Computed values

Formula; Space group; Theory; Remark; net spin moment [Bohr magnetons per atom]; measured
Fe3Si; Fm-3m; HSE06 hybrid DFT; doubtful: the run may have ended in a false, metastable or unconverged electronic or spin state; 2.10; net moment 1.2 μB/atom (roughly)